| Formula | Space group | Case | Functional | Remark | Result | measured |
|---|---|---|---|---|---|---|
| ordered MgSe0.75S0.25 | No. 221 | - | r2SCAN+rVV10 | - | formation energy -1.51 eV/atom | - |
| FeSrO3 | No. 160 | - | r2SCAN+U | the magnetic order is undecided | largest atomic moment 3.72 μB; magnetisation 0.00 T; lead of parallel spins over the best other order -28 meV per magnetic atom | FeSrO3 (Pm-3m): saturation moment per atom 0.7 μB (in a saturating field, 4 K, pulsed-field magnetization along [111]); FeSrO3 (cubic perovskite, Pm-3m): ordered moment 2.7 μB (for Fe, 77 K, stoichiometric, helical order) |
| Mo5PbBa4O10F20 | No. 1 | - | r2SCAN | - | formation energy -3.00 eV/atom | - |
| Mo2N | No. 63 | (111)-oriented surface | r2SCAN | - | surface energy 2.92 J/m2 | - |
| BiCa2I | No. 15 | - | r2SCAN+rVV10 | - | volume 34.6 Å³/atom | - |
| Nb5Se4 | I4/m | - | r2SCAN+rVV10 | - | volume 18.7 Å³/atom | - |
| Nd7B8C8TeSeS3 | No. 41 | pair: Se Te | PET-OMat, in a cluster expansion on structures that the potential relaxed and DFT didn't | - | share of antisites at 1000 K by a learned potential's cluster expansion 50 %; ordering energy by a learned potential's cluster expansion 1 meV per atom | - |
| HfSc2CO2 | No. 194 | - | r2SCAN | - | formation energy -2.27 eV/atom | - |
| GaNi15CoLu4Ca6Si3 | No. 2 | - | r2SCAN | - | volume 15.1 Å³/atom | - |
| GaZn3S4Cl | No. 82 | (001)-oriented surface | band alignment in G0W0 (on r2SCAN's bands) | - | ionisation energy by G0W0 at the most stable face 9.53 eV; electron affinity by G0W0 5.74 eV | - |
| Nb2O5 | No. 5 | - | r2SCAN | - | density 4.46 g/cm³; energy above competing phases 8 meV/atom; cohesive energy 6.75 eV/atom | Nb2O5 (phase not stated): density 4.47 g/cm³ (theoretical (fully dense)), cohesive energy 6.79 eV per atom |
| GaNi6Nb | No. 221 | (100)-oriented surface, no spin | r2SCAN | - | surface energy 2.41 J/m2 | - |
| CuLaGeN | No. 129 | - | r2SCAN | - | density 7.25 g/cm³; energy above competing phases -34 meV/atom; cohesive energy 4.98 eV/atom; states at Fermi level 0.21 per eV per atom | - |
| AgSmTe2 | No. 62 | - | r2SCAN+rVV10 | 4f moments left out | magnetic moment 0.00 μB/atom | - |
| GaTi2O | No. 194 | - | r2SCAN | - | density 5.92 g/cm³; energy above competing phases 106 meV/atom; cohesive energy 5.35 eV/atom; states at Fermi level 0.61 per eV per atom | - |
| ordered Zn2In0.5Al2.5S6 | No. 1 | - | HSE06 | - | formation energy -1.07 eV/atom | - |
| ordered CuIn0.5Ga0.5O2 | No. 164 | - | r2SCANh | - | theoretical band gap 1.64 eV | - |
| TlCuS | Pnma | - | r2SCAN+rVV10 | - | shear modulus 21 GPa; Young's modulus 55 GPa | - |
| Bi4PbBa3O12 | No. 148 | - | HSE06 | - | theoretical band gap 0.72 eV | - |
| Ga3Co4Mn | No. 47 | - | r2SCAN | - | magnetic moment 0.64 μB/atom | - |
| Sc6Rb2Se9 | No. 162 | - | r2SCAN | - | magnetic moment 0.00 μB/atom | - |
| Ba3C12O2 | No. 164 | - | r2SCAN | - | shear modulus 60 GPa; Young's modulus 147 GPa | - |
| BaSrGeSi3 | Pnma | - | the study of doping limits (r2SCAN, against HSE06's band edges) | - | p-type doping limit above the valence-band top -0.28 eV; n-type doping limit below the conduction-band bottom -0.52 eV | - |
| AcRuO3 | Pnma | - | r2SCAN | - | largest atomic moment 0.62 μB; magnetisation 0.18 T; size of the spin polarisation at Fermi level 100 %; lead of parallel spins over the best other order 22 meV per magnetic atom | - |